Simulation summary

When the tungsten molybdenum chromium carbide W₂MoCrC₄ in Pmm2, no. 25 is calculated with PBE, the calculated band gap is 0.00 eV.
When the Pd-Au compound PdAu in Pm-3m, no. 221 is calculated with PBE, the calculated band gap is 0.00 eV.
When the Ru-Co-Ni compound RuCo₅Ni in Cm, no. 8 is calculated with vdW-DF-cx, the calculated band gap is 0.00 eV.
When the indium scandium nitride In₂Sc₅N₇ in I-4m2, no. 119 is calculated with PBE, the calculated band gap is 1.78 eV.
When germanium nitride (Ge₃N₄) in I-43d, no. 220 (at 15 GPa) is calculated with r2SCAN, the calculated band gap is 3.11 eV.
When FeAsI in Pmn2₁, no. 31 is calculated with PBE, the calculated band gap is 0.31 eV.
We ran LDA on manganese arsenide (MnAs) in P6₃/mmc, no. 194 (initially P63/mmc) and found that its calculated band gap is 0.00 eV. Measurements on MnAs (P63/mmc) find a band gap of 0 eV (a metal, no gap).
When the potassium cobalt oxide KCoO₂ in Cmme, no. 67 ((110) biaxial strain, ε = -1%) is calculated with PBEsol, the calculated band gap is 0.45 eV.
We ran PBEsol on cassiterite (tin dioxide) ((001) biaxial strain, ε = -2%) and found that its calculated band gap is 0.56 eV. Experiment gives SnO2 (P42/mnm) a band gap of 3.5 eV (n-type electrode).
When ordered In₀.₅Al₀.₅N in P3m1, no. 156 (+4.5% biaxial strain parallel to (0001), zero out-of-plane strain) is calculated with HSE06@PBE, the calculated band gap is 1.58 eV. As measured, In0.5Al0.5N (alloy, wurtzite, P63mc) has an optical gap of 2.56 eV (film, sputtered on sapphire, degenerate n-type 10^20-10^21 cm-3, Burstein-Moss shifted).
We ran HSE06@PBE on ordered In₀.₅Al₀.₅Sb in R3m, no. 160 and found that its calculated band gap is 0.77 eV.
When BaSrCoNiO5 in Pmmm (at 6 GPa) is calculated with PBE, the calculated band gap is 0.00 eV.
When ordered InGa₀.₅Al₀.₅O₃ in P-6m2, no. 187 (under uniaxial strain of +0.75% in the [0001] direction) is calculated with PBEsol, the calculated band gap is 1.76 eV.
When Al₃PAsSb in P3m1, no. 156 is calculated with PBEsol, the calculated band gap is 0.41 eV.
When PbSnOCl₂ in Pmmn, no. 59 is calculated with HSE06@PBE, the calculated band gap is 2.57 eV.
When Li3N in P6/mmm is calculated with r2SCAN, the calculated band gap is 1.53 eV. As measured, it has a band gap of 2.2 eV (300 K).
We ran HSE06@PBE on β-quartz germanium dioxide (at 6 GPa) and found that its calculated band gap is 5.36 eV. Experimentally, GeO2 (amorphous) at ambient pressure has an optical gap of 5.6 eV (absorption edge, fused glass).
When GaAlN2 in Pmc21 is calculated with LDA (VWN), the calculated band gap is 2.85 eV.
When a two-dimensional structure of NbMoSe₂Te₂ is calculated with LDA, the calculated band gap is 0.00 eV.
When palladium (Pd) (at 7.5 GPa) is calculated with AM05, the calculated band gap is 0.00 eV. Measurements on Pd (Fm-3m) at ambient pressure find a band gap of 0 eV (a metal, no gap).
When ilmenite-type LiTaO3 in R-3 is calculated with LDA, the calculated band gap is 4.34 eV. Experimentally, LiTaO3 (R3c) has a band gap of 4.7 eV.
When TaMn₂ Laves phase is calculated with WC, the calculated band gap is 0.00 eV.
We ran rev-vdW-DF2 on the yttrium lutetium chloride YLuCl₆ in C2, no. 5 (under uniaxial strain of +1% in the [100] direction) and found that its calculated band gap is 4.47 eV.
When the aluminum vanadium nitride Al₃V₃N₈ in P-6, no. 174 (+1.6% uniaxial deformation along [1-100], cell otherwise fixed) is calculated with PBEsol, the calculated band gap is 0.00 eV.